Task: estimate the GW (G₀W₀@LDA) result for Al₂As₂GaP (space group No. 156) (uniaxial [0001] strain of +1%).
Answer: computed minimum direct band gap 1.891 eV

In the lab, CdGa2Se4 (I-4) shows a smallest direct gap of 2.5 eV (direct, photoconductivity).
Task: estimate the DFT-PBE result for defect chalcopyrite CdGa2Se4 (space group I-4).
Answer: computed minimum direct band gap 1.329 eV

Measurements on LiCl (Fm-3m) at ambient pressure find a band gap of 9.4 eV.
Q: What does DFT-r2SCAN give for rock salt lithium chloride (at p = 12 GPa) (remark: doubtful)?
A: The computed minimum direct band gap is 8.179 eV.

Task: estimate the HSE06@PBE result for CdMg₂S₄Zn (space group No. 6).
Answer: computed minimum direct band gap 3.138 eV

Task: estimate the GW (G₀W₀@PBE) result for lead(II) titanate (space group No. 160) ([0001] axis strained by +2%, remaining dimensions unchanged).
Answer: computed minimum direct band gap 3.943 eV

Q: What does GW (G₀W₀@PBE) give for BaO₆SnSrTi (space group No. 216) ((001) biaxial strain, ε = -4.5%)?
A: The computed minimum direct band gap is 5.294 eV.

Task: estimate the PBE0@PBE result for S₇SeZn₈ (space group No. 156) ([0001] axis strained by +3%, remaining dimensions unchanged).
Answer: computed minimum direct band gap 3.369 eV

Q: What does B3LYP give for HfO₆SnSr₂ (space group No. 225)?
A: The computed minimum direct band gap is 6.161 eV.

When CdS (P63mc) is measured, the band gap is 2.42 eV.
Task: estimate the revTPSS result for greenockite (cadmium monosulfide).
Answer: computed minimum direct band gap 1.292 eV

Q: What does DFT-r2SCAN give for Al₃N₇Sc₄ (space group No. 160)?
A: The computed minimum direct band gap is 1.788 eV.

Task: estimate the PBE0@PBE result for a sheet of Sb2SeTe2 (+1.5% uniaxial strain along a shortest lattice vector, other dimensions held).
Answer: computed minimum direct band gap 1.687 eV

Q: What does PBE0@PBE give for SnMgO2 (space group P21/m)?
A: The computed minimum direct band gap is 3.812 eV.

Q: What does PBE0@PBE give for Br₄Cd₃Cl₂ (space group No. 2) (-3.6% biaxial strain in (100), no Poisson relaxation)?
A: The computed minimum direct band gap is 5.098 eV.

Task: estimate the HSE06@PBE result for Al3B4N7 (space group Cm).
Answer: computed minimum direct band gap 4.651 eV

Q: What does r2SCAN+D4 give for elemental sulfur (space group No. 154) ((0001) biaxial strain, ε = +0.75%)?
A: The computed minimum direct band gap is 2.470 eV.

Experimentally, AlGa3N4 (alloy, P63mc) has a band gap of 3.95 eV (film, 106 nm, 300 K, spectroscopic ellipsometry).
Q: What does DFT (LDA) give for AlGa₃N₄ (space group No. 156) (uniaxial [0001] strain of +2%)?
A: The computed minimum direct band gap is 1.963 eV.

Experiment gives NaF (Fm-3m) a band gap of 11.5 eV (approximate).
Q: What does DFT-PBEsol give for villiaumite (sodium fluoride)?
A: The computed minimum direct band gap is 6.117 eV.

Task: estimate the DFT (LDA) result for sodium metagermanate (space group No. 36) (at p = 15 GPa).
Answer: computed minimum direct band gap 3.984 eV

Q: What does GFN1-xTB (tight binding) give for Ge₃Si (space group No. 156) (uniaxial [0001] strain of -1%) (remark: doubtful: the gap is so narrow that the bands may be crossed or inverted)?
A: The computed minimum direct band gap is 0.344 eV.

Q: What does PBE0 give for Al₂Cd₂InO₈Sc (space group No. 6) (at p = 3 GPa)?
A: The computed minimum direct band gap is 3.871 eV.

Q: What does DFT-PBE give for a sheet of WMoS3Se?
A: The computed minimum direct band gap is 1.598 eV.

In the lab, ZnSnAs2 (I-42d) shows a band gap of 0.59 eV (single crystal).
Q: What does DFT-HSE06 give for zinc tin diarsenide (space group No. 115)?
A: The computed minimum direct band gap is 0.188 eV.

Experimentally, GeO2 (P42/mnm) has a band gap of 4.68 eV (rutile).
Q: What does DFT-PBEsol give for rutile germanium(IV) oxide (space group No. 136) (remark: doubtful)?
A: The computed minimum direct band gap is 1.437 eV.

Task: estimate the LAK result for ClH₃Li₄O₃ (space group No. 11).
Answer: computed minimum direct band gap 5.110 eV